First-principles data

| crystal | space group | lab value | method | remark | result |
|---|---|---|---|---|---|
| RbUBr6 | R-3 | - | r2SCAN+rVV10 | - | largest atomic moment 1.20 μB; magnetisation 0.00 T; lead of parallel spins over the best other order -1 meV per magnetic atom |
| SrSi | Immm | - | r2SCAN+rVV10 | the magnetic order is undecided | largest atomic moment 0.09 μB; magnetisation 0.02 T; size of the spin polarisation at Fermi level 9 % |
| CeB4 | P4/mbm | - | r2SCAN+rVV10 | - | largest atomic moment 0.15 μB; magnetisation 0.04 T; size of the spin polarisation at Fermi level 20 % |
| Sc4TlAl | P-6m2 | - | GGA-PBEsol | the magnetic order is undecided | largest atomic moment 0.16 μB; magnetisation 0.07 T; size of the spin polarisation at Fermi level 26 %; lead of parallel spins over the best other order 1 meV per magnetic atom |
| Mn7ZnN2 | P4/mmm | - | optB86b-vdW | - | largest atomic moment 2.76 μB; magnetisation 0.52 T; size of the spin polarisation at Fermi level 44 % |
| Co2MnGa | P4/mmm | Co2MnGa (Fm-3m): saturation moment per atom = 1.035 μB (5 K, magnetometry); Co2MnGa (L21, Fm-3m): ordered moment = 3 μB (for Mn) | r²SCAN | - | largest atomic moment 3.07 μB; magnetisation 1.12 T; size of the spin polarisation at Fermi level 3 %; lead of parallel spins over the best other order 20 meV per magnetic atom |
| orthoferrite YFeO3 | - | saturation magnetisation = 0.0106 T (orthorhombic perovskite, 293 K, canted magnetic structure) | r²SCAN | - | largest atomic moment 3.80 μB; magnetisation 0.00 T; lead of parallel spins over the best other order -279 meV per magnetic atom |
| Ni2V4O9 | Cc | - | r2SCAN+U | - | largest atomic moment 1.64 μB; lead of parallel spins over the best other order -34 meV per magnetic atom |
| CrSbF10 | P21/c | - | r2SCAN+U | the magnetic order is undecided | largest atomic moment 0.83 μB; magnetisation 0.07 T; lead of parallel spins over the best other order 0.0 meV per magnetic atom |
| Zn7In16VO32 | P-43m | - | r2SCANh | the magnetic order is undecided | largest atomic moment 1.54 μB; magnetisation 0.03 T |
| Cr7Se8 | C2/m | - | r²SCAN | - | largest atomic moment 3.61 μB; magnetisation 1.03 T; size of the spin polarisation at Fermi level 100 %; lead of parallel spins over the best other order 33 meV per magnetic atom |
| Zr2TcSi2 | P4/mbm | - | r²SCAN | the magnetic order is undecided | largest atomic moment 0.22 μB; magnetisation 0.03 T; size of the spin polarisation at Fermi level 35 %; lead of parallel spins over the best other order 1 meV per magnetic atom |
| Sc4V23GaGe24 | C2 | - | r²SCAN | - | largest atomic moment 0.53 μB; magnetisation 0.00 T; size of the spin polarisation at Fermi level 2 % |
| KCo4Sb12 | Im-3 | - | r2SCAN+rVV10 | - | largest atomic moment 0.34 μB; magnetisation 0.03 T; size of the spin polarisation at Fermi level 100 %; lead of parallel spins over the best other order 13 meV per magnetic atom |
| SnMoF5 | C2/c | - | r2SCAN+U | - | largest atomic moment 1.75 μB; magnetisation 0.00 T; lead of parallel spins over the best other order -4 meV per magnetic atom |
| CuAl2S4 | Fd-3m | - | r²SCAN | the magnetic order is undecided | largest atomic moment 0.15 μB; magnetisation 0.00 T; size of the spin polarisation at Fermi level 0.00 %; lead of parallel spins over the best other order -1 meV per magnetic atom |